Simulation summary

Within r2SCAN, MgPbF6 (Fm-3m, cubic) (remark: doubtful) is found to have a hole conductivity effective mass (directional harmonic mean) of 2.987 m₀.

Sn2HfSiO8 (Cmmm, orthorhombic) was studied in r2SCAN, where its me* equals 0.32 m₀.

Within optB88-vdW, Cu2Tl2STe3 (C2, monoclinic) is found to have a mean atomic volume of 30.8 A^3/atom.

Within r2SCAN, BaAl2Ge2O8 (P-3, trigonal) is found to have a mean atomic volume of 15.6 A^3/atom. In experiments on BaAl2Ge2O8 (C2/c), the volume is 15.11 Å³/atom (diffraction).

Ti6Al2N (P-3m1) was studied in r2SCAN+D3(BJ)-ATM, where its mean atomic volume equals 14.9 A^3/atom.

Within PET-MAD-S 1.6 (machine-learned potential), In2Ga3Sb5 (R3m, rhombohedral) is found to have a ΔEf of -0.22 eV per atom.

NbVW2 (Fm-3m, cubic) was studied in r2SCAN+rVV10, where its density of states within about 0.2 eV of the Fermi energy equals 0.744 states/eV per atom and its Fermi velocity averaged over the Fermi surface equals 6.140 10⁵ m/s.

Sn2Se3 (tin sesquiselenide) (C2/m, monoclinic) was studied in optPBE-vdW, where its density of states within about 0.4 eV of the Fermi energy equals 0.503 states/eV per atom.